Computed values

1. KMgCrF₆ [R3̄m]: r2SCAN+U formation energy from the elements -3.32 eV atom⁻¹
2. Na₂MgIn₂S₅ [R3m]: r2SCAN+rVV10 (remark: the crystal is unstable) decomposition energy for release of solid S 1.56 eV per S atom
3. GdCrO4 [I41/amd]: r2SCAN+U Js 1.14 T, magnetic energy difference ΔE = E_other − EFM (lowest-energy other order) 2 meV per magnetic atom; vs experiment: saturation moment per atom = 1.312 μB (powder, 4 K, SQUID magnetometry at 9 T)
4. KScSe2 [R-3m]: r2SCAN+rVV10 density 3.91 g/cm³, atomisation energy per atom 4.53 eV atom⁻¹
5. BP [P-6m2]: r2SCAN volume 17.3 Å³/atom; vs experiment: BP (F-43m): volume = 11.68 Å³/atom (diffraction)
6. RbKGa₃ [I4/mmm]: r2SCAN bulk modulus B 25 GPa
7. GdBeSi [I4₁md]: r2SCAN largest atomic magnetic moment 7.19 μB, Js 1.65 T, magnitude of the spin polarization at the Fermi level 45 %, magnetic energy difference ΔE = E_other − EFM (lowest-energy other order) 4.5 meV per magnetic atom
8. HfTa₂O₆F₂ [Cm]: HSE06 calculated bandgap 4.71 eV